First-principles data

| compound | symmetry | system | method | remark | result | measured |
|---|---|---|---|---|---|---|
| AlAgIrZr | #216 | - | DFT (PBEsol) | - | formation energy from the elements -0.53 eV atom⁻¹ | - |
| GaSeBr | #11 | - | HSE06+D3 | - | volume 30.2 Å^3/atom | - |
| Cs5HBr4 | #12 | - | SevenNet-l3i5 (machine-learned potential) | - | G_Hill 6.39 GPa; modulus of elasticity (Hill average) 16.13 GPa; ω_max(Γ) of the simulation cell 530.1 cm-1; polycrystalline Poisson's ratio ν (Hill average) 0.263; longitudinal wave speed cL in a polycrystal 2.406 km s⁻¹; polycrystalline transverse sound velocity 1.364 km s⁻¹ | - |
| NaTaF6 | P42/mcm | - | SevenNet-0 (machine-learned potential) | - | elastic constant C11 45.73 GPa; elastic constant C12 15.33 GPa; elastic constant C13 13.78 GPa; elastic constant C33 39.25 GPa; elastic constant C44 -0.56 GPa | - |
| In2Al3GaAs4P2 | Cm | at 4 GPa | GW (G0W0 from r2SCAN) | - | calculated minimum direct band gap 1.504 eV | - |
| La2LiCuZn4 | Amm2 | - | PET-MAD-S 1.6 (machine-learned potential) | - | bulk modulus K 55 GPa | - |
| AgCo2Zr2 | #71 | +0.75% biaxial strain in the (001) plane | EAM (force field) | doubtful: it relaxed to a cell whose proportions differ from the given one's by over 8% | volume 16.9 Å^3/atom | - |
| CdIn2F4 | #139 | - | PBEsol0 | - | calculated minimum direct band gap 2.555 eV | - |
| Ta5ZrC6 | #164 | - | PET-OMat-S (machine-learned potential) | - | lowest optical-branch frequency at the BZ center (negative for an imaginary mode) 71.61 cm-1 | - |
| NbTi5C6 | P-3m1 | +1.5% uniaxial strain along [0001] | DFT (PBEsol) | - | density of states N(E) averaged over approximately EF ± 0.4 eV 0.225 states/eV per atom; energy difference ΔE with respect to the unstrained lattice 3.119 meV/atom; uniaxial stress σ (positive in tension) 6.684 GPa | - |
| CoNb2 | #140 | -3% biaxial strain in the (110) plane | PET-OMAD-S (machine-learned potential) | - | volume 14.8 Å^3/atom | - |
| eta-Sn4Au | #68 | - | AM05 | - | volume 25.3 Å^3/atom | Sn4Au (Aea2): volume 24.84 Å³/atom (diffraction) |